Simulation summary

Calculations on AuS<sub>2</sub>Sb (Cm, no. 8) with LDA yield a calculated E<sub>gap</sub> of 0.00 eV. With GFN1-xTB (tight binding), we obtain for 4H-silicon carbide (P6<sub>3</sub>mc, no. 186) (external pressure of 2.5 GPa) a calculated E<sub>gap</sub> of 2.41 eV. Measurements on SiC (4H, P63mc) at ambient pressure find a band gap of 3.1 eV (298 K). With LDA, we obtain for BaCu2As2 (P4/nmm) (+1.2% shear strain between [001] and [100]) a calculated E<sub>gap</sub> of 0.00 eV. Calculations on GaP<sub>3</sub> (R-3m, no. 166) with HSEsol yield a calculated E<sub>gap</sub> of 0.00 eV. With TPSS, we obtain for HfO<sub>2</sub> (hafnium dioxide) (P4<sub>2</sub>/nmc, no. 137) (shear strain of +3.6% between the [001] and [110] directions) a calculated E<sub>gap</sub> of 4.73 eV. In experiments on unstrained HfO2 (phase not stated), the band gap is 5.9 eV. With M08-HX, we obtain for In2S3 (C2/m) a calculated E<sub>gap</sub> of 4.27 eV. When In2S3 (β, I41/amd) is measured, the band gap is 2.1 eV (indirect). With HISS, we obtain for Mg<sub>3</sub>Nb<sub>2</sub>O<sub>8</sub> (C2/m, no. 12) (uniaxial [001] strain of -3%) a calculated E<sub>gap</sub> of 6.95 eV. Calculations on GePd<sub>3</sub>Si<sub>2</sub>Ti<sub>3</sub> (P-62m, no. 189) with LDA yield a calculated E<sub>gap</sub> of 0.00 eV. With rMS-RPBEl, we obtain for AgPd<sub>2</sub>W (P4/mmm, no. 123) (+1.5% (001) biaxial strain) a calculated E<sub>gap</sub> of 0.00 eV. With DD-RSH-CAM, we obtain for wurtzite gallium(III) phosphide (P6<sub>3</sub>mc, no. 186) (-1.5% (11-20) biaxial strain) a calculated E<sub>gap</sub> of 1.90 eV. Experimentally, GaP (wurtzite, P63mc) has a band gap of 2.13 eV (nanostructure, 4 K). With HISS, we obtain for Co<sub>2</sub>PSiY (I4mm, no. 107) a calculated E<sub>gap</sub> of 0.00 eV. With PBEsol, we obtain for K2ScSbTe2S2 (P2/m) a calculated E<sub>gap</sub> of 0.91 eV. With HSE06, we obtain for N<sub>2</sub>ScY (Cmmm, no. 65) a calculated E<sub>gap</sub> of 0.96 eV. With LDA, we obtain for 2H-tungsten disulphide (P6<sub>3</sub>/mmc, no. 194) (-1% (0001) biaxial strain) a calculated E<sub>gap</sub> of 0.96 eV. Experiment gives unstrained WS2 (layer-type, P63/mmc) a band gap of 1.35 eV. Calculations on Ca<sub>2</sub>SSe<sub>4</sub>Zn<sub>3</sub> (R3m, no. 160) with HSE06 yield a calculated E<sub>gap</sub> of 2.47 eV. With r2SCAN+SOC, we obtain for In<sub>3</sub>Pd<sub>2</sub> (P-3m1, no. 164) (+2.4% uniaxial deformation along [0001], cell otherwise fixed) a calculated E<sub>gap</sub> of 0.00 eV. With HSE06, we obtain for HHfN (F-43m, no. 216) a calculated E<sub>gap</sub> of 3.10 eV. With optB86b-vdW, we obtain for SiSn (Fmmm, no. 69) a calculated E<sub>gap</sub> of 0.00 eV. Calculations on AgAlSTe (I2<sub>1</sub>2<sub>1</sub>2<sub>1</sub>, no. 24) (at the lattice parameters of AgGaSTe) with HISS yield a calculated E<sub>gap</sub> of 2.30 eV. Calculations on BiO<sub>3</sub>Ti (R-3c, no. 167) with LAK yield a calculated E<sub>gap</sub> of 0.00 eV. With HSE06, we obtain for In4GaNSb4 (R3m) a calculated E<sub>gap</sub> of 0.00 eV. With HSEsol, we obtain for AgCCo<sub>3</sub> (Pm-3m, no. 221) a calculated E<sub>gap</sub> of 0.00 eV. Calculations on S<sub>5</sub>Sn<sub>4</sub> (I4/m, no. 87) with r²SCAN yield a calculated E<sub>gap</sub> of 0.00 eV. With optB88-vdW, we obtain for Sc2Zr2O7 (Fd-3m) a calculated E<sub>gap</sub> of 2.00 eV. With LDA+U, we obtain for Cu<sub>2</sub>InO<sub>4</sub>Sc (C2/m, no. 12) (at the lattice parameters of Cu<sub>2</sub>InAlO<sub>4</sub>) a calculated E<sub>gap</sub> of 1.68 eV. Calculations on Hf2Al (P63/mmc) with HSE06 yield a calculated E<sub>gap</sub> of 0.00 eV. Calculations on AlAsPSc (R3m, no. 160) with LDA yield a calculated E<sub>gap</sub> of 0.88 eV. With HSE06, we obtain for Ba<sub>3</sub>Lu<sub>2</sub>O<sub>6</sub> (I4/mmm, no. 139) a calculated E<sub>gap</sub> of 3.87 eV. Calculations on Kr (krypton) (Pm-3n, no. 223) with RS-DDH yield a calculated E<sub>gap</sub> of 11.74 eV. Measurements on Kr (solid, Fm-3m) find a band gap of 11.7 eV. Calculations on FeSbV (P6<sub>3</sub>/mmc, no. 194) (uniaxial [1-100] strain of +1.5%) with PBEsol yield a calculated E<sub>gap</sub> of 0.00 eV. Calculations on BaGeN<sub>2</sub> (P4/nmm, no. 129) with HSE06 yield a calculated E<sub>gap</sub> of 0.00 eV. Calculations on Cl<sub>6</sub>Li<sub>2</sub>RbY (R-3, no. 148) (shear strain of +3.6% between the [0001] and [1-100] directions) with HSE06 yield a calculated E<sub>gap</sub> of 6.74 eV.